Computed values

Q: What does PBEsol give for a Hf-for-Ta substitution in TaMnFe₄ (space group No. 186) (16.7% Hf doping)?
A: The lattice constant a is 4.668 Å, the lattice constant c is 7.585 Å, the mean distance from the doped site to its 16 nearest neighbours is 2.780 Å and the change in volume per atom is 0.662 %.

Q: What does PET-OMAD-S (machine-learned potential) give for a neutral Ag vacancy (next to 10 Ag and 2 Li) in LiAg2 (space group P2/m) (24-atom cell, Li-rich)?
A: The formation energy is 0.87 eV.

Task: estimate the r²SCAN result for Li₃Ag (space group No. 194).
Answer: density of states within about 0.4 eV of the Fermi level 0.323 states/eV per atom

Q: What does PBE give for an isolated sheet of HfZrSeS₃O₂ (remark: doubtful)?
A: The electron affinity is 4.05 eV.

Task: estimate the PBE result for the (11-20) surface of TaNb2HfC3 (space group R3m) (4.8 Å film).
Answer: mean distance to the nearest neighbour 2.108 Å, distance between the film's outermost nuclei 3.367 Å and shortest distance between two atoms 2.010 Å

Task: estimate the r²SCAN+rVV10 result for a neutral W vacancy (next to 6 Ge and 4 Si) in ordered WGe₀.₇₅Si₁.₂₅ (space group No. 38) (24 atoms per supercell, pure elements as reference) (remark: doubtful: it includes the strain energy of another functional's geometry).
Answer: formation energy 2.81 eV

Q: What does HSE06 give for the (100) surface of B2Te5 (space group I4/m) (7.6 Å film)?
A: The ionization energy is 5.38 eV.

Q: What does PBEsol give for the (100) face of W₂CoB₂ (space group No. 71) (d_slab = 7.9 Å)?
A: The density of states within about 0.2 eV of the Fermi level is 0.629 states/eV per atom.

Q: What does PBE give for the (10-10) surface of PtPb (space group P63/mmc) (3.7 Å film)?
A: The density of states within about 0.2 eV of the Fermi level is 0.584 states/eV per atom.

Q: What does PET-OMAD-S (machine-learned potential) give for Bi2CdS4 (space group I-42d)?
A: The volume is 25.7 Å³ per atom.

Task: estimate the PBEsol result for the (110) face of beta-NiMn (d_slab = 8.3 Å) (remark: doubtful: it includes the strain energy of another functional's geometry).
Answer: surface energy 2.03 J/m²

Q: What does PBE+D3 give for the (001) face of rock-salt potassium chloride (space group No. 225) (d_slab = 12.5 Å)?
A: The ionization energy is 6.26 eV.
As measured, KCl (Fm-3m) has an ionisation energy of 8.6 eV (slow-electron absorption).

Q: What does PBE give for the (010) face of nickel monosilicide (space group No. 59) (d_slab = 11.4 Å)?
A: The surface energy is 1.61 J/m².

Task: estimate the PBE result for ordered Sc₀.₇₅Al₀.₂₅N (space group No. 12).
Answer: lattice constant a 10.33 Å, lattice constant b 3.120 Å, lattice constant c 5.427 Å, density 4.195 g/cm³, mean distance to the nearest neighbour 2.175 Å and β of the conventional cell 99.53 °

Task: estimate the PBEsol result for potassium tetrafluoroaurate (space group No. 140).
Answer: computed gap between filled and empty levels 2.243 eV

Q: What does HSE06 give for SnSi₂CGe₂ (space group No. 156)?
A: The computed gap between filled and empty levels is 0.094 eV.

Q: What does PBEsol give for Pa₄S₇O (space group No. 215)?
A: The density of states within about 0.4 eV of the Fermi level is 1.752 states/eV per atom, the spin polarisation near the Fermi level is 47.21 %, the highest zone-centre vibration of the computed cell is 325.7 cm⁻¹ and the largest spin moment on one atom is 0.693 μB.

Task: estimate the LDA result for an isolated sheet of Hf₂TiS₆ (space group No. 12) (1 ML).
Answer: electron affinity 5.82 eV

Task: estimate the PBEsol result for a thin (100)-oriented layer of RbC₂N₃ (~9 Å thick, outermost N replaced by As).
Answer: electron affinity 2.40 eV

Q: What does SevenNet-0 (machine-learned potential) give for NaLiTa₂O₆ (space group No. 155)?
A: The energy of mixing from LiTaO3 and NaTaO3 in the R-3c structure is 17.41 meV/atom.

Task: estimate the LDA result for rock-salt hafnium nitride (space group No. 225).
Answer: density of states within about 0.4 eV of the Fermi level 0.282 states/eV per atom

Q: What does PBE give for a neutral Si-on-Ge antisite (next to 3 Ge and 1 Si) in SiGe (space group P3m1) (32-atom cell)?
A: The computed widest gap near the Fermi level is 0.472 eV and the computed gap between filled and empty levels is 0.472 eV.
In the lab, Si0.5Ge0.5 (alloy, amorphous) shows an optical gap of 1.43 eV (film, hydrogenated a-Si,Ge:H, about 50 at.% Ge, magnetron sputtered, Tauc plot).

Q: What does LDA give for a neutral Mo vacancy (site 2 of 2) in Ta₂Mo₂CN₃ (space group No. 156) (32 atoms per supercell, pure elements as reference) (remark: doubtful: it includes the strain energy of another functional's geometry)?
A: The formation energy is 1.57 eV.

Task: estimate the MACE-MPA-0 (machine-learned potential) result for the (101̄0) face of silicon carbide (space group No. 194) (d_slab = 7.4 Å).
Answer: surface energy 1.65 J/m²
When SiC (hexagonal, P63mc) is measured, the mean surface energy is 3 J/m².